Calculated properties

With r2SCAN+rVV10, we obtain for the (112) face of bismuth oxytelluride (space group I4/mmm, No. 139) a valence band maximum below the vacuum level of 4.75 eV.
Calculations on the (11-21) surface of CsBiTe2 (space group P63/mmc) with r2SCAN+rVV10 yield a surface energy γ of 0.39 J/m2.
Calculations on CrZr31O15N33 (space group P1, No. 1) with r²SCAN (remark: the magnetic order is undecided) yield a largest atomic magnetic moment of 0.88 Bohr magnetons.
With HSE06+D3, we obtain for Bi2TeS2 (space group R-3m) a calculated minimum direct energy gap of 1.87 eV, a calculated band gap including spin-orbit coupling of 0.65 eV, a crystal density of 6.77 g/cm³ and a decomposition energy (negative if stable) of 134 meV/atom.
Calculations on the (10-17) face of Cu6Ge (space group R-3m, No. 166) with r²SCAN (remark: on (10−17), next to Cu) yield a dissociative adsorption barrier of gas-phase H2 (r2SCAN) of 0.3 eV, a r²SCAN co-adsorption energy of adjacent H2 fragments of -0.69 eV and a r²SCAN transition state energy for dissociative chemisorption of H2 of 0.30 eV.
Calculations on NiAs-type VS (space group P63/mmc) (no spin) with r²SCAN yield a crystal density of 5.21 g/cm³, an atomisation energy per atom of 4.82 eV/atom and a density of states at the Fermi level of 0.73 per eV per atom. Experimentally, VS (hexagonal, P63/mmc) has a density of 4.89 g/cm³ (theoretical density).
Calculations on ordered In0.5Ga0.5N (space group I-42d, No. 122) with HSE yield a calculated band gap Eg of 1.53 eV. When In0.5Ga0.5N (alloy, wurtzite, P63mc) is measured, the band gap is 1.75 eV (film, 295 K, optical absorption).
Calculations on Ba7O5(O2)2 (space group P-1, No. 2) with r²SCAN yield a total magnetic moment per atom of 0.00 μ_B/atom.
Calculations on Li2InBS3 (space group Pnma, No. 62) with r2SCAN+rVV10 yield a formation enthalpy of -0.87 eV/atom.
With r²SCAN, we obtain for Ca18Ac9P8NBr36 (space group P3m1) a bulk modulus B of 14 GPa.
Calculations on the (010) face of LaOs2Si (space group Cmcm, No. 63) with RPBE (remark: on the La side of (010), next to La, at a higher saddle than the lowest, with the bond at 1.17 Å) yield a transition-state energy ETS for dissociative adsorption of N2 with the RPBE functional of 0.19 eV.
With r2SCAN+rVV10, we obtain for Sr9In2As6Te3 (space group C2/m, No. 12) a formation enthalpy of -1.42 eV/atom.
With r2SCAN+rVV10, we obtain for Na2Ba4O5 (space group P-3m1, No. 164) a volume per atom of 19.0 A^3/atom.
With r2SCAN+rVV10, we obtain for BaBeSi (space group P63/mmc) a volume per atom of 24.1 A^3/atom.
With r²SCAN, we obtain for Ca2Sc8N9 (space group R-3m, No. 166) a total magnetic moment per atom of 0.00 μ_B/atom.
With PBE0, we obtain for Ca18Mg5PtO24 (space group P-1, No. 2) a formation enthalpy of -2.78 eV/atom.